Computed values

Compound & Space group & Case & measured & Method & Remark & Result \\
\hline
Hf3Pd & P4/mmm & - & - & LDA & without LO-TO splitting & highest Γ-point phonon frequency 166 cm-1 \\
In4As2PSb & I-4 & +1% biaxial strain in the (001) plane & - & PET-MAD-S 1.6 (machine-learned potential) & - & average volume per atom 29.4 Å³/atom \\
MgTe & F-43m & - & band gap 3.5 eV (quoted in the Experimental column of Table 1) & HSE06 & - & computed electronic band gap 3.26 eV \\
SnGeMoSiO6 & R3 & - & - & rVV10 & - & average volume per atom 14.4 Å³/atom \\
Na2TiF6 & P-62m & on the lattice of Na2ZrF6 & - & HSE06 & - & computed direct gap Eg,dir 5.919 eV \\
Ga4NAs3 & Pmm2 & - & - & GFN1-xTB (tight binding) & - & frequency of the lowest Γ-point optical mode (negative values denote imaginary frequencies) 57.11 cm-1 \\
ordered In0.2Al0.8As0.4Sb0.6 & Cm & +2% uniaxial strain along [010], other dimensions held & - & HSE06 & - & mean nearest-neighbour distance 2.582 Å; shortest bond length from In to its first coordination sphere 2.787 Å; longest In bond length in the first coordination shell 2.807 Å \\
YSc2In2N5 & Cm & - & - & PBEsol & - & computed electronic band gap 1.17 eV \\
Tl3VO4 & Imm2 & +1.5% uniaxial strain along [100] & - & PBEsol & - & E_strained − E_unstrained 0.636 meV/atom; uniaxial stress σ (positive in tension) 0.701 GPa \\
Na2HfF6 & P-62m & - & - & r2SCAN+D3(BJ)-ATM & - & frequency of the lowest Γ-point optical mode (negative values denote imaginary frequencies) 68.17 cm-1; relative permittivity εr (electronic contribution, averaged over directions) 2.288; direction-averaged n(0) 1.513; extraordinary minus ordinary refractive index 0.045 \\
K2ScSbTeS3 & Pm & - & - & PBEsol & - & modulus of rigidity (Hill average) 22.85 GPa; modulus of elasticity (Hill average) 57.45 GPa; max. Γ phonon freq. (computed cell) 280.4 cm-1; K2ScSbTe4–K2ScSbS4 mixing energy (P2/m endmembers as reference) 36.42 meV/atom; ν (Hill average) 0.257; longitudinal wave speed cL in a polycrystal 4.341 km s⁻¹ \\
Ti2NbGe2Si4 & C222 & - & - & PBEsol & - & intrinsic resistivity at 300 K 14.6 μΩ-cm \\